Simulation summary

tetragonal potassium niobate; DFT-r2SCAN (remark: without LO-TO splitting); highest optical phonon frequency at Γ 618 cm⁻¹; vs measured: KNbO3 (orthorhombic perovskite, Amm2): highest zone-centre phonon = 602 cm⁻¹ (ceramic, 300 K, Raman scattering)